Simulation summary

We ran DFT-HSE06 on Y$_2$O$_3$ in C2/m and found that its volume per atom is 13 Å³/atom. In experiments on Y2O3 (Ia-3), the volume is 14.90 Å³/atom (295 K, diffraction).
We ran DFT-PBEsol on Rh$_2$Au$_3$ in I4/mmm and found that its volume per atom is 16 Å³/atom.
When CdBiS2Br in C2/m is calculated with r²SCAN+D4, the volume per atom is 25 Å³/atom. In the lab, it shows a volume of 24.94 Å³/atom (293 K, diffraction).
When GaAl3N4 in Amm2 is calculated with DFT-PBEsol, the volume per atom is 11 Å³/atom.
We ran rev-vdW-DF2 on spinel CdAl$_2$O$_4$ and found that its volume per atom is 11 Å³/atom.
When LiO in C2/m (uniaxially strained by -3.6% along [010]) is calculated with DFT-r2SCAN, the volume per atom is 9 Å³/atom. Experimentally, unstrained LiO (P63/mmc) has a volume of 8.37 Å³/atom (diffraction).
We ran PET-OMat-S (machine-learned potential) on spinel CdGa$_2$O$_4$ in Fd-3m and found that its volume per atom is 12 Å³/atom.
We ran DFT-PBEsol on Ca$_4$AsSe$_2$Cl in I4/mmm and found that its volume per atom is 25 Å³/atom.